SnCdAg<sub>2</sub>STe<sub>3</sub> in Cm, monoclinic | HSE06 | volume per atom 31.5 Å³ per atom
Sr2PtPd in Fm-3m | PET-OMAD-S (machine-learned potential) | volume per atom 23.9 Å³ per atom
Bi2WO6 in Aea2, -1.5% uniaxial strain along [010] | r2SCAN | volume per atom 13.8 Å³ per atom; vs experiment: unstrained Bi2WO6 (Pca21): volume = 13.55 Å³/atom (diffraction)
ZnAs<sub>2</sub> in I4<sub>1</sub>22, tetragonal | PET-OMAD-S (machine-learned potential) | volume per atom 20.8 Å³ per atom; vs experiment: ZnAs2 (P21/c): volume = 23.29 Å³/atom (diffraction)
Cu<sub>4</sub>Tl<sub>2</sub>KRbTe<sub>4</sub> in C2/m, monoclinic | PBEsol | volume per atom 27.7 Å³ per atom
SrLa2ZnO5 in I4/mcm | r2SCAN | volume per atom 14.8 Å³ per atom
InAuMg<sub>2</sub> in Cmmm, orthorhombic | LDA | volume per atom 18.9 Å³ per atom
GeSe in P3m1, trigonal | LDA (remark: doubtful: it relaxed to a cell whose proportions differ from the given one's by over 8%) | volume per atom 23.3 Å³ per atom; vs experiment: GeSe (Pnma): volume = 22.57 Å³/atom (diffraction)
Cr<sub>2</sub>FeS<sub>4</sub> in C2/m, monoclinic, external pressure of 3 GPa | r2SCAN+rVV10 | volume per atom 13.1 Å³ per atom; vs experiment: Cr2FeS4 (Fd-3m) at ambient pressure: volume = 17.85 Å³/atom (diffraction)
antifluorite Li<sub>2</sub>Te | r2SCAN+rVV10 | volume per atom 22.5 Å³ per atom; vs experiment: volume = 22.93 Å³/atom (diffraction)
W2Ru3Al3 in P-6m2 | r2SCAN | volume per atom 14.4 Å³ per atom
TaV3C4 in Pm-3m | BEEF-vdW | volume per atom 9.7 Å³ per atom
InPS<sub>2</sub>Se<sub>2</sub> in P1, triclinic | B1WC | volume per atom 25.5 Å³ per atom
Ru<sub>2</sub>SrGeAs in I4mm, tetragonal | HSE06 | volume per atom 19.0 Å³ per atom
Mo<sub>2</sub>RuNb<sub>2</sub> in I4/mmm, tetragonal | LAK | volume per atom 16.9 Å³ per atom
SrCuSi in P63/mmc | r2SCAN | volume per atom 22.6 Å³ per atom
magnesite (MgCO3) in R-3c, at 10 GPa | LDA | volume per atom 8.3 Å³ per atom; vs experiment: MgCO3 (R-3c) at ambient pressure: volume = 9.32 Å³/atom (diffraction)
Pd in Fm-3m | HSE06 | volume per atom 14.9 Å³ per atom; vs experiment: volume = 14.75 Å³/atom (diffraction)
Al<sub>2</sub>SrSe<sub>4</sub> in Cccm, orthorhombic | r2SCAN+D3(BJ)-ATM | volume per atom 26.6 Å³ per atom
TaAl<sub>2</sub>C<sub>3</sub> in P-3m1, trigonal, biaxial ε<sub>∥</sub> = +2%, (10-10) plane | HSE06 | volume per atom 10.5 Å³ per atom
ZrMgSi in P-6m2 | PET-OMAD-S (machine-learned potential) (remark: doubtful: it relaxed to a cell whose proportions differ from the given one's by over 8%) | volume per atom 17.9 Å³ per atom
Sr5MgS6 in C2/m, +2.4% uniaxial strain along [010] | PET-OMat-S (machine-learned potential) | volume per atom 26.5 Å³ per atom
Bi<sub>3</sub>ScSe<sub>2</sub>Te<sub>4</sub> in Pm, monoclinic | HSE06+D3(BJ) | volume per atom 29.6 Å³ per atom
Ruddlesden-Popper SnBa<sub>2</sub>O<sub>4</sub> in I4/mmm, tetragonal | optB88-vdW | volume per atom 16.7 Å³ per atom; vs experiment: volume = 16.17 Å³/atom (diffraction)